Band gap: calculated and measured

kesterite-type Cu2ZnGeSe4
- calculated, PBEsol: 0.00 eV
- calculated, PBE0: 1.78 eV
- calculated, mBJ: 0.75 eV
- calculated, HSE06: 1.09 eV
- calculated, LDA: 0.00 eV
- experiment: 1.38 eV (powder, diffuse reflectance)

BaRh2P2 (I4/mmm)
- calculated, LDA: 0.00 eV
- calculated, PBEsol: 0.00 eV
- calculated, rev-vdW-DF2: 0.00 eV
- calculated, HSE06: 0.00 eV
- calculated, r2SCAN: 0.00 eV
- experiment: 0 eV (a metal, no gap)

melilite-type Sr2MnGe2OS6
- calculated, HSE06: 3.46 eV
- calculated, r2SCAN: 2.41 eV
- calculated, r²SCANh: 3.30 eV
- experiment: 3.2 eV (tetragonal)

Ta3Ir (Pm-3n)
- calculated, PBEsol: 0.00 eV
- calculated, optB88-vdW: 0.00 eV
- calculated, HSE06: 0.00 eV
- calculated, LDA: 0.00 eV
- calculated, PBE: 0.00 eV
- experiment: 0 eV (A15, a metal, no gap)

K2FeGe3Se8 (P21)
- calculated, vdW-DF-cx: 0.00 eV
- calculated, PBE0: 3.03 eV
- calculated, PBEsol: 0.00 eV
- calculated, LDA: 0.00 eV
- calculated, r2SCAN: 0.58 eV
- experiment: 1.95 eV (monoclinic)

C15 ScAl2 (Fd-3m)
- calculated, PBEsol: 0.00 eV
- calculated, LDA: 0.00 eV
- calculated, PBE: 0.00 eV
- calculated, r2SCAN: 0.00 eV
- calculated, HSE06: 0.00 eV
- experiment: 0 eV (C15 (Cu2Mg type), a metal, no gap)

cubic perovskite NaNbO3
- calculated, HSE06: 2.97 eV
- calculated, LDA: 1.63 eV
- calculated, GW (G0W0 from HSE06): 3.23 eV
- calculated, GW (G0W0 from PBE): 2.64 eV
- calculated, r2SCAN: 2.08 eV
- experiment: 3.29 eV (optical gap, cubic, powder, polymerised gel synthesis, UV-visible absorption)

NaCl-type ScP
- calculated, r2SCAN: 0.00 eV
- calculated, PBE: 0.00 eV
- calculated, LDA: 0.00 eV
- calculated, PBEsol: 0.00 eV
- calculated, HSE06: 0.00 eV
- experiment: 1.1 eV (p to d gap)